Q: What does GGA-PBEsol give for K5LiS6 in Amm2?
A: The orientationally averaged effective hole mass (harmonic average) is 2.147 m0.

Task: estimate the GGA-PBEsol result for BaTa3O6 in R3m.
Answer: cell volume per atom 12 Å³/atom

Task: estimate the HSE06 hybrid DFT result for WSe3 in No. 130.
Answer: theoretical electronic band gap 0.7 eV

Q: What does GGA-PBEsol give for In2AlSb3 in P3m1?
A: The cell volume per atom is 33 Å³/atom.

Task: estimate the LAK result for Ni7Pd in Fm-3m.
Answer: density of states N(E) averaged over approximately E_F ± 0.2 eV 0.919 states/eV per atom, near-E_F spin polarization -72.89 % and largest atomic spin magnetic moment 0.933 Bohr magnetons

Q: What does r2SCAN meta-GGA give for K2SeBr6 in No. 225 (+2% [111] uniaxial strain, lateral dimensions fixed)?
A: The theoretical electronic band gap is 1.9 eV.

Q: What does GGA-PBE give for Fe2Co2PtNi in No. 123?
A: The cell volume per atom is 12 Å³/atom.

Task: estimate the PET-OMat-S (machine-learned potential) result for Li2SbNbO6 in No. 148 (uniaxial [11-20] strain of -1%).
Answer: strain energy 0.700 meV atom⁻¹ and uniaxial stress (+ tensile, − compressive) -2.033 GPa

Task: estimate the AM05 result for B1 HfC.
Answer: incompressibility 256 GPa
When it is measured, the bulk modulus is 242 GPa (room-temperature experiment of Brown et al. 1966).

Task: estimate the r2SCAN meta-GGA result for ZnSn2GeO4 in Cm (remark: doubtful: it includes the strain energy of another functional's geometry).
Answer: E_form -1.3 eV/atom

Q: What does SevenNet-0 (machine-learned potential) give for CaNaO2 in No. 123?
A: The arithmetic mean of the Voigt and Reuss shear moduli is 33.67 GPa, the VRH-averaged elastic modulus E is 87.35 GPa, the c11 is 116.9 GPa, the c12 is 56.50 GPa, the c13 is 38.45 GPa and the c33 is 145.1 GPa.

Task: estimate the revPBE result for ordered Mg0.75Cd0.25 in No. 194 (remark: doubtful: it includes the strain energy of another functional's geometry).
Answer: E_form -0.1 eV/atom
Experimentally, it has a formation enthalpy of -22.6 kJ/mol for CdMg3 (298 K).

Q: What does GGA-PBEsol give for NiFe in No. 12 (+1.5% (001) biaxial strain) (remark: doubtful)?
A: The strain energy is 4.492 meV atom⁻¹.

Task: estimate the MACE-MPA-0 (machine-learned potential) result for Hf3Cr2N5 in R-3m (remark: without LO-TO splitting).
Answer: highest Γ-point phonon frequency 477 1/cm

Q: What does GFN1-xTB (tight binding) give for ordered MoS0.5Se1.5 in No. 156 (uniaxial [0001] strain of +3.6%) (remark: doubtful: it relaxed to a cell whose proportions differ from the given one's by over 8%)?
A: The orientationally averaged effective hole mass (harmonic average) is 1.715 m0, the strain energy is 4.680 meV atom⁻¹ and the uniaxial stress (+ tensile, − compressive) is 1.874 GPa.

Q: What does MACE-MPA-0+D3(BJ) (machine-learned potential) give for wurtzite LiCl?
A: The incompressibility is 26 GPa.
In experiments on LiCl (Fm-3m), the bulk modulus is 35.4 GPa (4.2 K).

Task: estimate the r2SCAN+rVV10 result for Sn2Al in No. 139.
Answer: density of states N(E) averaged over approximately E_F ± 0.2 eV 0.534 states/eV per atom

Q: What does PET-OMAD-S+D3(BJ) (machine-learned potential) give for 4H-SiC in No. 186?
A: The cell volume per atom is 10 Å³/atom.
Experiment gives SiC (R3m) a volume of 10.34 Å³/atom (diffraction).

Q: What does PET-MAD-S 1.6 (machine-learned potential) give for K2SnBrClI4 in I4mm (remark: without LO-TO splitting)?
A: The highest Γ-point phonon frequency is 275 1/cm.

Task: estimate the MACE-MPA-0 (machine-learned potential) result for V4AlC3 MAX phase.
Answer: cell volume per atom 10 Å³/atom

Q: What does GGA-PBE give for K3AgCr2O8 in P-3m1 (on the lattice of K3NaCr2O8) (remark: doubtful)?
A: The effective mass of electrons is 2.67 m0.

Q: What does GGA-PBE give for rutile SnO2 in No. 136 (+2% (001) biaxial strain)?
A: The effective mass of electrons is 0.16 m0.
Experimentally, unstrained SnO2 (P42/mnm) has an electron mass of 0.3 m_e (density-of-states).

Task: estimate the PET-OMAD-S (machine-learned potential) result for ordered PbSn0.5Ge0.5 in No. 115 (uniaxial [110] strain of -1%).
Answer: cell volume per atom 35 Å³/atom

Q: What does revPBE give for Ag2AuBi in F-43m (remark: doubtful: the k-mesh, or the interpolation on it, may be too coarse)?
A: The density of states N(E) averaged over approximately E_F ± 0.2 eV is 0.492 states/eV per atom and the average Fermi velocity is 6.868 10⁵ m/s.

Task: estimate the GGA-PBEsol result for TiCrRu2N2 in No. 99.
Answer: theoretical electronic band gap 0.0 eV

Q: What does TPSS give for Be4La2YScO10 in No. 1 (uniaxial [001] strain of -1%)?
A: The theoretical electronic band gap is 4.4 eV.

Task: estimate the GGA-PBE result for β1-PdZn (uniaxial [001] strain of +0.8%).
Answer: cell volume per atom 14 Å³/atom
As measured, unstrained PdZn (P4/mmm) has a volume of 14.06 Å³/atom (diffraction).

Task: estimate the SCAN result for MgSnZn2O4 in No. 12.
Answer: theoretical electronic band gap 1.1 eV

Q: What does GGA-PBEsol give for wurtzite InN (+2.4% (0001) biaxial strain)?
A: The cell volume per atom is 16 Å³/atom.
When unstrained InN (P63mc) is measured, the volume is 15.39 Å³/atom (diffraction).

Task: estimate the MACE-MPA-0 (machine-learned potential) result for ordered Na0.5Li0.5NbO3 in No. 146.
Answer: cell volume per atom 12 Å³/atom

Task: estimate the PBE+D3(BJ) result for ordered Ti0.5Hf0.5Se2 in No. 187 (at the lattice parameters of TiReSe4).
Answer: average nearest-neighbour interatomic distance 2.577 Å and average of the 6 shortest interatomic distances from the Hf site 2.618 Å

Q: What does GGA-PBEsol give for CuNi in No. 129?
A: The density of states N(E) averaged over approximately E_F ± 0.2 eV is 1.114 states/eV per atom, the average Fermi velocity is 2.519 10⁵ m/s, the near-E_F spin polarization is -62.68 % and the largest atomic spin magnetic moment is 0.436 Bohr magnetons.